Task: estimate the r2SCAN result for defect chalcopyrite CdGa2Se4 (space group I-4) (+0.75% biaxial strain in the (110) plane).
Answer: hole effective mass (harmonic mean over directions) 0.392 mₑ, E_strained − E_unstrained 0.567 meV atom⁻¹ and half-trace of the in-plane stress tensor (compression negative) 0.567 GPa

Task: estimate the r2SCAN result for MgZnIn4O8 (space group F-43m) (remark: doubtful).
Answer: hole effective mass (harmonic mean over directions) 1.661 mₑ

Task: estimate the r2SCAN result for rock-salt TlBr (same cell size and shape as TlI).
Answer: hole effective mass (harmonic mean over directions) 0.629 mₑ
In experiments on unstrained TlBr (cubic, Pm-3m), the hole mass is 0.7 m_e (polaron).

Task: estimate the r2SCAN result for Mg2ScNbO6 (space group P4/mmm) (remark: doubtful).
Answer: hole effective mass (harmonic mean over directions) 1.700 mₑ

Q: What does LDA give for ordered ZnS0.2Se0.6Te0.2 (space group Imm2) (remark: doubtful)?
A: The hole effective mass (harmonic mean over directions) is 0.253 mₑ.

Q: What does PBEsol give for BaSrTi2O6 (space group P4/mmm) (+6.75% shear strain between [110] and [001]) (remark: doubtful)?
A: The hole effective mass (harmonic mean over directions) is 1.141 mₑ.

Task: estimate the GLLB-SC result for corundum (Al2O3).
Answer: hole effective mass (harmonic mean over directions) 1.120 mₑ

Q: What does LAK give for InBN2 (space group P3m1)?
A: The hole effective mass (harmonic mean over directions) is 0.413 mₑ.

Q: What does LDA give for Ge2ZrSiO6 (space group P4/mmm) (remark: doubtful)?
A: The hole effective mass (harmonic mean over directions) is 1.446 mₑ.

Q: What does PBEsol give for MgPbSSe (space group R3m)?
A: The hole effective mass (harmonic mean over directions) is 0.281 mₑ.

Task: estimate the GLLB-SC result for CuAu-ordered Al0.5In0.5As (space group P-4m2) (+0.8% strain applied along the [110] axis).
Answer: hole effective mass (harmonic mean over directions) 0.171 mₑ

Q: What does rev-vdW-DF2 give for cubic perovskite CaSnO3 (space group Pm-3m) (remark: doubtful)?
A: The hole effective mass (harmonic mean over directions) is 1.052 mₑ.

Q: What does PW91 give for ordered Ga0.5Al1.5O3 (space group Cm) (+1.6% strain applied along the [001] axis)?
A: The hole effective mass (harmonic mean over directions) is 3.382 mₑ, the E_strained − E_unstrained is 2.024 meV atom⁻¹ and the uniaxial stress (+ tensile, − compressive) is 3.986 GPa.

Q: What does LDA give for Sc2In2AlBN6 (space group Cm)?
A: The hole effective mass (harmonic mean over directions) is 1.268 mₑ.

Task: estimate the PBE result for Cd3F2Br2Cl2 (space group Fmmm) (remark: doubtful).
Answer: hole effective mass (harmonic mean over directions) 2.916 mₑ

Task: estimate the PBE result for GaAl2P2As (space group Cm).
Answer: hole effective mass (harmonic mean over directions) 0.311 mₑ

Task: estimate the GLLB-SC result for PbCdS2 (space group P3m1) (under 2 GPa) (remark: doubtful).
Answer: hole effective mass (harmonic mean over directions) 0.814 mₑ

Q: What does PBE+D3(BJ) give for HfSnCl8 (space group P2) (remark: doubtful)?
A: The hole effective mass (harmonic mean over directions) is 2.481 mₑ.

Q: What does r2SCAN give for ordered Sn0.1Si0.4Ge0.5 (space group I-4)?
A: The hole effective mass (harmonic mean over directions) is 0.139 mₑ.

Task: estimate the PBEsol result for cubic CsPbBr3 (space group Pm-3m) ((001)-plane biaxial strain: +0.75%).
Answer: hole effective mass (harmonic mean over directions) 0.119 mₑ
Experimentally, unstrained CsPbBr3 (Pnma) has a hole mass of 0.24 m_e (single crystal, angle-resolved photoelectron spectroscopy).

Q: What does GLLB-SC give for cubic KCdF3 (space group Pm-3m) (at 6 GPa) (remark: doubtful)?
A: The hole effective mass (harmonic mean over directions) is 0.661 mₑ.

Task: estimate the revPBE result for SnSi4C5 (space group R3m).
Answer: hole effective mass (harmonic mean over directions) 0.612 mₑ

Task: estimate the r2SCAN+rVV10 result for CdSnSi2O7 (space group C2) ((001)-plane biaxial strain: +1.5%).
Answer: hole effective mass (harmonic mean over directions) 1.855 mₑ

Q: What does LDA give for ordered Mg0.2Zn0.8S0.8Se0.2 (space group R3m)?
A: The hole effective mass (harmonic mean over directions) is 0.392 mₑ.

Task: estimate the PBEsol result for wolframite-type MgWO4 (space group P2/c) (-3% biaxial strain parallel to (010), zero out-of-plane strain) (remark: doubtful).
Answer: hole effective mass (harmonic mean over directions) 2.865 mₑ

Task: estimate the GFN1-xTB (tight binding) result for TiO2-B (remark: doubtful).
Answer: hole effective mass (harmonic mean over directions) 2.949 mₑ
Experiment gives TiO2 (anatase, I41/amd) a hole mass of 0.8 m_e (298 K).

Task: estimate the PBE result for LiAg3O2 (space group Ibam) (+2% biaxial strain parallel to (001), zero out-of-plane strain).
Answer: hole effective mass (harmonic mean over directions) 0.616 mₑ, E_strained − E_unstrained 4.648 meV atom⁻¹ and half-trace of the in-plane stress tensor (compression negative) 2.699 GPa

Task: estimate the PBEsol result for TlAlPAs (space group Cc).
Answer: hole effective mass (harmonic mean over directions) 0.087 mₑ

Q: What does PBEsol give for In4GaAl2P7 (space group R3m) (-3% uniaxial strain along [0001])?
A: The hole effective mass (harmonic mean over directions) is 0.221 mₑ, the E_strained − E_unstrained is 8.186 meV atom⁻¹ and the uniaxial stress (+ tensile, − compressive) is -3.700 GPa.

Q: What does GFN1-xTB (tight binding) give for W4S3Se5 (space group P3m1) (-1% biaxial strain in the (0001) plane) (remark: doubtful: it relaxed to a cell whose proportions differ from the given one's by over 8%)?
A: The hole effective mass (harmonic mean over directions) is 0.806 mₑ, the E_strained − E_unstrained is 2.526 meV atom⁻¹ and the half-trace of the in-plane stress tensor (compression negative) is -2.263 GPa.

Q: What does r2SCAN give for CsI (space group Pm-3m) (same cell size and shape as TlI) (remark: doubtful)?
A: The hole effective mass (harmonic mean over directions) is 0.676 mₑ.

Task: estimate the PBEsol result for Cs2LiLaI6 (space group Fm-3m).
Answer: hole effective mass (harmonic mean over directions) 1.045 mₑ